Compound & Space group & System & Functional & Remark & Result & measured \\
\hline
Nb₄B₂SnP & P-6m2 & - & SevenNet-l3i5 (machine-learned potential) & without LO-TO splitting & highest zone-center phonon 569 cm-1 & - \\
TiCrMo & Imma & - & PBEsol+DMFT & - & largest lasting moment of a d shell in the paramagnet 0.191 μB; largest instantaneous moment of a d shell 2.019 μB; mass enhancement of the quasiparticles 1.210 & - \\
Co₄PtNi & P6/mmm & - & EAM (force field) & - & volume 11.5 Å³/atom & - \\
Be₂SSe & P-4m2 & +2% (100) biaxial strain & DFT-PBEsol & - & energy relative to the unstrained cell 6.976 meV/atom; mean in-plane stress, positive in tension 3.748 GPa & - \\
HfO2 & P42/nmc & +3% biaxial strain in the (110) plane & DFT-PBEsol & - & volume 11.4 Å³/atom & unstrained HfO2 (P21/c): volume = 11.53 Å³/atom (diffraction) \\
Ba2TlVO6 & I4/m & - & r²SCAN0+SOC & doubtful & volume 13.6 Å³/atom & - \\
NaMgCuF₆ & P312 & - & SevenNet-l3i5 (machine-learned potential) & without LO-TO splitting & highest zone-center phonon 440 cm-1 & - \\
SrCa₂NAs & P4/mmm & lattice parameters set to SrCa₂NSb values & hybrid DFT (HSE06) & - & computed smallest direct gap 1.016 eV & - \\
CaMg₃O₂S₂ & C2 & - & DFT (LDA) & - & hole mass (harmonic mean over directions) 2.012 m_e & - \\
CoCu₂In₂ & P3m1 & - & BLYP & doubtful & magnetic moment 0.17 μB/atom & - \\
ClF & P21/c & at 6 GPa & HSE06+D3 & - & computed band gap 3.72 eV & - \\
TiIrRhAl₆ & P4mm & - & PET-OMat-S (machine-learned potential) & without LO-TO splitting & highest zone-center phonon 397 cm-1 & - \\
orthorhombic LaLuO₃ & - & - & DFT (r2SCAN) & - & formation energy -3.79 eV/atom & - \\
SrNi₂Ga₃ & P6/mmm & - & MS0 & - & volume 16.8 Å³/atom & - \\
Zr₃PdCu₂Al₃ & P-62m & - & rMS-RPBEl & - & volume 17.0 Å³/atom & - \\
GaAl₃N₃As & P3m1 & - & hybrid DFT (HSE06) & - & formation energy -0.72 eV/atom & - \\
Sc₂CdO₄ & R3m & - & RPA@r²SCAN & - & formation energy -2.99 eV/atom & - \\
Sn3Ge3Pb2 & R3m & - & PET-MAD-S 1.6 (machine-learned potential) & - & formation energy 0.12 eV/atom & - \\
BaSrMgMoO₆ & F-43m & - & hybrid DFT (HSE06) & - & computed smallest direct gap 3.602 eV & - \\
Ti₂Ir₂BiSb & P-4m2 & - & DFT-PBEsol & doubtful & electron effective mass 0.68 m_e & - \\
Ca₅As₅P₃ & Cm & - & DFT (LDA) & - & formation energy -0.94 eV/atom & - \\
SbBr₃ & P-1 & - & r²SCAN+D3(BJ) & - & lowest optical phonon at the zone centre (negative if imaginary) 39.66 cm⁻¹ & - \\
Au₃CuAg₂ & C2/m & +1.5% uniaxial deformation along [010] & r²SCAN+SOC & - & density of states within about 0.2 eV of the Fermi level 0.264 states/eV per atom & - \\
B₅P₃AsSb & R3m & strained +1.8% in shear between [1-100] and [0001] & PET-OMat-S (machine-learned potential) & without LO-TO splitting & highest zone-center phonon 779 cm-1 & - \\
Y₂O₂ClI & P4mm & lattice parameters set to La₂O₂ClI values & HSE12s & - & computed band gap 4.38 eV & - \\
Ca₄SeSF₄ & C2/m & - & r²SCAN+D3(BJ)-ATM & doubtful: it includes the strain energy of another functional's geometry & energy of mixing from Ca2SF2 and Ca2SeF2 in the P-3m1 structure 4.110 meV/atom & - \\
Ca₆SeSTe₄ & C2/m & - & DFT (r2SCAN) & - & hole mass (harmonic mean over directions) 0.391 m_e & - \\
Ba₃Sr & Pmm2 & - & DFT (r2SCAN) & - & formation energy 0.03 eV/atom & - \\
TiW₄ & R-3m & - & DFT (LDA) & - & density of states within about 0.2 eV of the Fermi level 0.416 states/eV per atom & - \\
Si₃C & R3m & P = 5 GPa & DFT-PBEsol & - & density of states within about 0.2 eV of the Fermi level 0.233 states/eV per atom; mean Fermi velocity 8.734 10⁵ m/s; Drude plasma energy (mean over directions) 6.081 eV; Drude plasma energy (in the basal plane) 6.298 eV; Drude plasma energy (along c) 5.621 eV; resistivity times mean free path, ρλ (mean over directions) 12.41 10⁻¹⁶ Ω m² & - \\
MoRu₂Si & P4/mmm & - & DFT (LDA) & - & formation energy -0.39 eV/atom & - \\
HfCl₄ & I-42m & - & vdW-DF-cx & - & volume 31.2 Å³/atom & HfCl4 (P2/c): volume = 27.35 Å³/atom (diffraction) \\